DFT results

According to r2SCAN meta-GGA, monoclinic Fe2Mn3O8 in No. 12 has a calculated least direct gap of 1.03 eV.
According to DFT (PBE), cubic HfRu2Si in No. 225 has a calculated least direct gap of 0.24 eV.
At the r2SCAN meta-GGA level, rhombohedral Pt4K2Ge2F in No. 166 shows a volume of 20.3 Å³/atom.
According to DFT (PBE), tetragonal CoNb4P in No. 124 has a volume of 15.7 Å³/atom. In the lab, it shows a volume of 15.58 Å³/atom (diffraction).
According to a learned potential, quasi-harmonic to first order, on a structure that the potential relaxed and DFT didn't, orthorhombic Os6Re in No. 62 has a mean linear thermal expansion at 300 K by a learned potential of 4.8 10⁻⁶/K, a mean linear thermal expansion from 300 to 1000 K by a learned potential of 5.0 10⁻⁶/K, a mean Grüneisen parameter at 300 K by a learned potential of 2.09, a thermal pressure coefficient at 300 K by a learned potential of 5.85 MPa/K, a thermal expansion along a at 300 K by a learned potential of 3.9 10⁻⁶/K and a thermal expansion along b at 300 K by a learned potential of 6.6 10⁻⁶/K.
According to r2SCAN+rVV10, monoclinic AuPb2AgI6 in No. 6 has an energy of formation of -0.46 eV/atom.
At the r2SCAN+rVV10 level, orthorhombic Cs3SeI in No. 62 shows a mass that the first step gives off as I of 21.0 %.
According to HSE06 hybrid DFT, KVMoO6 in P1 has a calculated least direct gap of 4.05 eV.
At the r2SCAN+U level, monoclinic FeNa3OCl4 in No. 11 shows a calculated band gap of 2.29 eV.
At the DFT (PBE) level, monoclinic PdNiS2 in No. 6 shows an energy of formation of -0.37 eV/atom.
At the r2SCAN meta-GGA level, an orthorhombic OsNiPa(110) slab in No. 74 (alternative slab cut, spin polarization off) shows a surface energy of 2.36 J/m2.
At the DFT (PBE) level, trigonal Nb3Hf2C3Te4 in No. 156 shows a net moment of 0.00 μB/atom.
According to HSE06 hybrid DFT, rhombohedral Y2Te2S in No. 166 has a calculated band gap of 1.11 eV.
At the r2SCAN+rVV10 level, orthorhombic GaBr in No. 63 shows a net moment of 0.00 μB/atom.
At the G0W0 from HSE06 level, cubic AuAgF6 in No. 206 (start: HSE06) shows a least direct gap by G0W0 from HSE06 of 2.13 eV and an excess of the least direct gap over the band gap by G0W0 from HSE06 of 0.10 eV.
At the mBJ level, monoclinic Hg3Tl2Te4 in No. 15 shows a calculated excess of the least direct gap over the band gap in mBJ of 0.00 eV.